## ScMnRh2 (space group P4/mmm, no. 123)
r²SCAN results
remark: 50% if the elements aren't told apart
Wulff area fraction of the main facet family: 30 %

## Ca2AgInTe4 (space group I-42m)
r2SCAN+rVV10 results
magnetic moment: 0.00 μ_B/atom

## BiScO2 (space group P6_3/mmc, no. 194), face: (0 0 1)
r2SCAN, with faces that a learned potential relaxed and DFT didn't results
formation energy of a 5 nm nanoparticle from MLIP-relaxed slabs (no DFT relaxation): -2.425 eV per atom

## AgCuZnSnSe4 (space group I-4)
HSE results
calculated bandgap: 0.79 eV
measured: AgCuZnSnSe4 (alloy, I-4): band gap = 1.12 eV (film)

## Zr3Si2 (space group P4/mbm, no. 127), iron dissolved at low concentration
GGA-PBEsol results
solution enthalpy ΔH_sol of iron: 0.76 eV
enthalpy of solution of Fe at saturation: 1.08 eV
Fe solute misfit volume ΔV: -0.1 Å^3

## Hf3N(11-23) slab (space group R-3c, no. 167)
r²SCAN results
E_surf: 2.07 J/m²

## Na2Zn2Si2O7 (space group Ama2, no. 40)
r²SCAN results
bulk modulus: 71 GPa

## LiLa2MoO6 (space group P2_1/c, no. 14)
r2SCAN+U results
mass per unit volume: 6.27 g cm⁻³
energy above the convex hull of competing phases: -1 meV atom⁻¹

## C16 Zr2Ni (space group I4/mcm, no. 140)
r2SCAN+rVV10 results
cell volume per atom: 18.1 Å³/atom
measured: volume = 18.47 Å³/atom (diffraction)

## V3GeN (space group Cmcm, no. 63)
PBEsol, harmonic results
softest optical mode frequency at q = 0 in GGA-PBEsol (negative if unstable): 135 cm^-1
ω_max(Γ) (PBEsol, no NAC): 684 cm^-1
PBEsol-calculated frequency of the lowest-lying cell-doubling phonon (negative for an unstable mode): -56 cm^-1
PBEsol frequency of the most unstable phonon mode (negative, or 0 if no mode is unstable): -56 cm^-1
maximum phonon frequency (PBEsol): 685 cm^-1

## epsilon-Ti2N(101) slab (space group P4_2/mnm, no. 136)
GGA-PBEsol results
vacuum work function: 3.08 eV

## Nb5Si3B(0001) slab (space group P6_3/mcm, no. 193)
r²SCAN results
vacuum work function: 3.50 eV